Simulation summary

At the r²SCAN level, GaNbSi in Cmcm shows an incompressibility of 159 GPa. According to r²SCAN, La5RhIn2 in Pbam has a 450 nm reflectance of 48 %, a 550 nm reflectance of 55 %, a 633 nm reflectance of 55 % and a 650 nm reflectance of 55 %. At the r²SCAN level, LaPd5Si2 in Immm shows a bare Drude plasma energy of 3.61 eV, a lowest of the three principal unscreened plasma energies of 3.00 eV, a lowest volume plasmon energy E_p of 14.69 eV, a localised surface plasmon Q factor (−ε_1/ε_2) for 633 nm light of 0.24, a solar absorptance of an opaque sample of 40 % and a daylight transmission at 10 nm thickness of 28 %. At the r²SCAN+rVV10 shifted to the HSE06 gap level, Cs2CaMgSb2 in P-4m2 shows a n(E ⊥ c) at 589 nm of 3.11 and a refractive index n in the crystallographic c direction at λ = 589 nm of 3.03. At the r²SCAN level, IrRuTe4 in P21/c shows a formation energy from the elements of -0.32 eV/atom. At the r²SCAN level, In3RhNi2Mg3 in P-62m shows an imaginary dielectric function ε_2 (interband only) at 3 eV of 21 and an imaginary dielectric function ε_2 (interband only) at 5 eV of 5.9. According to r²SCAN, RhNi4La2Sb3 in P-4m2 has a dip position in the reflection spectrum of 560 nm and a reflectance R(λ_dip) of 43 %. At the r²SCAN level, Zr2AuGa3 in Cm shows a number of electrons in occupied 4d states per Zr atom of 3.1, a mean energy of the filled zirconium 4d states measured from the Fermi level of -2.00 eV, a number of electrons in occupied 5d states per Au atom of 9.5, a mean energy of the filled gold 5d states measured from the Fermi level of -5.60 eV, a number of electrons in occupied 4s states per Ga atom of 1.0 and a mean energy of the filled gallium 4s states measured from the Fermi level of -7.30 eV. According to r²SCAN, AuNbTi2 in P4/mmm has a spectral extent of optical hyperbolicity of 0.00 eV and an absorptive part ε_2 of the interband dielectric function averaged from 800 to 2500 nm of 41. According to r²SCAN, Te2O5 in P21 has a conduction-band effective mass of 1.20 m0. According to r²SCAN, Zn8Pt3Sr3 in Immm has an atomic volume of 20.6 Å3/atom. According to r²SCAN+U, AlFeLi2O4 in Pc has an E(VB) − E(VB−1) in the spin channel of the valence-band maximum of 0.02 eV. At the r²SCAN level, Al4Ga2AgLa in P4/mmm shows a Ga-site V_zz of -0.72 ×10²¹ V/m², a η_Q(Ga) of 0.00, an absolute value of the nuclear quadrupole coupling constant of gallium of 2.99 MHz, a Ga NQR frequency ν_NQR (highest line) of 1.50 MHz, an Al-site V_zz of 1.52 ×10²¹ V/m² and a η_Q(Al) of 0.60. At the r²SCAN+U level, VBF5 in C2/c shows an average Bader charge of V of 1.66 e, an average Bader charge of B of 2.53 e and an average Bader charge of F of -0.84 e. At the r²SCAN level, Pd9TaY2 in P4/mmm shows an atomic volume of 16.5 Å3/atom. At the r²SCAN shifted to the HSE06 gap level, PaCa2S4 in Pbam shows a long-wavelength index of refraction of 2.23, an optical permittivity ε_opt of 4.96, a refractive index n (λ = 589 nm) of 2.35, a zero-frequency electronic birefringence Δn(0) of 0.031, a birefringence Δn at 589 nm of 0.047 and a photon energy hν at the 1 per micron onset of direct absorption of 2.25 eV. According to r²SCAN+rVV10 shifted to the HSE06 gap, C11H14CuN4O7 in P-1 has a photon energy hν at the 1 per micron onset of direct absorption of 3.90 eV, a theoretical absorption edge offset above E_g of 0.22 eV, a photon energy hν at the 10 per micron onset of direct absorption of 4.78 eV, an α at 589 nm (direct transitions only) of 0.00 per μm and an ideal solar cell efficiency for a 0.5 μm thick absorber with direct absorption only of 0.1 %. According to r²SCAN, Sr2YRh4Sn3 in P-4m2 has an imaginary dielectric function ε_2 (interband only) at 0.5 eV of 63, an imaginary dielectric function ε_2 (interband only) at 0.75 eV of 38, an imaginary dielectric function ε_2 (interband only) at 1 eV of 27, an imaginary dielectric function ε_2 (interband only) at 1.25 eV of 24, an imaginary dielectric function ε_2 (interband only) at 1.5 eV of 18 and an imaginary dielectric function ε_2 (interband only) at 2 eV of 16. According to r²SCAN, Ni2TlSe2 in I4/mmm has an absorptive part ε_2 of the interband dielectric function averaged from 800 to 2500 nm of 17. According to r²SCAN, ZnPd6V in P4/mmm has a logarithmic volume derivative of the magnetic moment of 3.36 and an incompressibility K of 179 GPa. According to HSE06, Ag3K2CsSb2 in R-3m has a theoretical bandgap of 1.58 eV. According to r²SCAN+rVV10, CuCs2Br4 in Pnma has an energy above the convex hull of 11 meV atom⁻¹, a cohesive energy per atom of 3.03 eV/atom and a calculated density of 4.27 g/cm^3. According to r²SCAN+rVV10, MoTe2 in P63mc has a G of 21.2 GPa, a modulus of elasticity of 53.5 GPa, a Poisson's coefficient ν of 0.26, a calculated density of 7.45 g/cm^3, an incompressibility K of 29.9 GPa and a Ranganathan–Ostoja-Starzewski anisotropy index of 4.7. Experimentally, MoTe2 (P63/mmc) has a bulk modulus of 39.41 GPa (powder, synchrotron X-ray diffraction in a diamond anvil cell). Experimentally, MoTe2 (hexagonal, P63/mmc) has a density of 7.7 g/cm³ (298 K). At the r²SCAN+rVV10 level, AgCuBa3 in C2/m shows a magnetisation μ_0M of 0.015 T and a Fermi-level spin polarization of 6 %.